First-principles data

| compound | symmetry | functional | remark | result | measured |
|---|---|---|---|---|---|
| Ni8Ir | I4/mmm | r2SCAN meta-GGA | - | maximum on-site magnetic moment 0.90 μ_B; magnetic polarization J 0.85 T; absolute spin polarisation at the Fermi level 69 %; magnetic energy difference ΔE = E_other − EFM (lowest-energy other order) 80 meV per magnetic atom | - |
| orthorhombic Ag2LiF4 | Fddd, orthorhombic | r2SCAN meta-GGA | the magnetic order is undecided | maximum on-site magnetic moment 0.31 μ_B; magnetic polarization J 0.12 T; absolute spin polarisation at the Fermi level 100 %; magnetic energy difference ΔE = E_other − EFM (lowest-energy other order) 0.0 meV per magnetic atom | - |
| tetragonal Ru4MnSr10O20 | I4/mmm, tetragonal | r2SCAN meta-GGA | the magnetic order is undecided | maximum on-site magnetic moment 2.70 μ_B; magnetic polarization J 0.00 T; absolute spin polarisation at the Fermi level 0.00 %; magnetic energy difference ΔE = E_other − EFM (lowest-energy other order) -1 meV per magnetic atom | - |
| Ti5In2Sb | Fmmm | r2SCAN+rVV10 | - | maximum on-site magnetic moment 0.76 μ_B; magnetic polarization J 0.00 T; absolute spin polarisation at the Fermi level 0.00 %; magnetic energy difference ΔE = E_other − EFM (lowest-energy other order) -20 meV per magnetic atom | - |
| tetragonal Gd2Ba3O7 | I4/mmm, tetragonal | r2SCAN meta-GGA | the magnetic order is undecided | maximum on-site magnetic moment 6.61 μ_B; magnetic polarization J 0.65 T; absolute spin polarisation at the Fermi level 100 %; magnetic energy difference ΔE = E_other − EFM (lowest-energy other order) 2 meV per magnetic atom | - |
| V5Ge4 | Pnma | r2SCAN meta-GGA | - | maximum on-site magnetic moment 1.79 μ_B; magnetic polarization J 0.00 T; absolute spin polarisation at the Fermi level 0.00 % | - |
| orthorhombic GaFeMn2 | Imm2, orthorhombic | r2SCAN meta-GGA | - | maximum on-site magnetic moment 3.33 μ_B; magnetic polarization J 0.00 T; absolute spin polarisation at the Fermi level 0.00 % | GaFeMn2 (tetragonal Heusler (D0_22-type), I4/mmm): saturation moment per atom 0.1775 μB (5 K, magnetometry) |
| orthorhombic RhMn3 | Cmcm, orthorhombic | r2SCAN meta-GGA | - | maximum on-site magnetic moment 3.78 μ_B; magnetic polarization J 0.88 T; absolute spin polarisation at the Fermi level 7 %; magnetic energy difference ΔE = E_other − EFM (lowest-energy other order) -242 meV per magnetic atom | RhMn3 (cubic, Pm-3m): ordered moment 3.5 μB (for Mn, 4.2 K) |
| Ti6InSb | Amm2 | r2SCAN meta-GGA | - | maximum on-site magnetic moment 0.94 μ_B; magnetic polarization J 0.00 T; absolute spin polarisation at the Fermi level 0.00 %; magnetic energy difference ΔE = E_other − EFM (lowest-energy other order) -35 meV per magnetic atom | - |
| rhombohedral RuCo3Sr6O12 | R32, rhombohedral | r2SCAN+U | - | maximum on-site magnetic moment 2.60 μ_B; magnetic polarization J 0.00 T; magnetic energy difference ΔE = E_other − EFM (lowest-energy other order) -5 meV per magnetic atom | - |
| rhombohedral Ti3MnSe6 | R-3, rhombohedral | r2SCAN+rVV10 | - | maximum on-site magnetic moment 4.12 μ_B; magnetic polarization J 0.17 T; magnetic energy difference ΔE = E_other − EFM (lowest-energy other order) 8 meV per magnetic atom | - |
| trigonal AlFe4Ge | P3m1, trigonal | OFR2 | - | maximum on-site magnetic moment 2.52 μ_B; magnetic polarization J 0.00 T; absolute spin polarisation at the Fermi level 0.00 %; magnetic energy difference ΔE = E_other − EFM (lowest-energy other order) -19 meV per magnetic atom | - |
| rhombohedral V5Li3O8 | R-3m, rhombohedral | r2SCAN meta-GGA | - | maximum on-site magnetic moment 1.80 μ_B; magnetic polarization J 0.13 T; magnetic energy difference ΔE = E_other − EFM (lowest-energy other order) -205 meV per magnetic atom | - |
| tetragonal Fe5Ge | P4/mmm, tetragonal | r2SCAN meta-GGA | - | maximum on-site magnetic moment 2.91 μ_B; magnetic polarization J 2.07 T; absolute spin polarisation at the Fermi level 32 %; magnetic energy difference ΔE = E_other − EFM (lowest-energy other order) 18 meV per magnetic atom | - |
| SrV2O5 | Pmmn | r2SCAN+U+rVV10 | - | maximum on-site magnetic moment 0.71 μ_B; magnetic polarization J 0.00 T; magnetic energy difference ΔE = E_other − EFM (lowest-energy other order) -18 meV per magnetic atom | - |
| orthorhombic LaO3 | Cmcm, orthorhombic | r2SCAN meta-GGA | the magnetic order is undecided | maximum on-site magnetic moment 0.33 μ_B; magnetic polarization J 0.00 T; magnetic energy difference ΔE = E_other − EFM (lowest-energy other order) -1 meV per magnetic atom | - |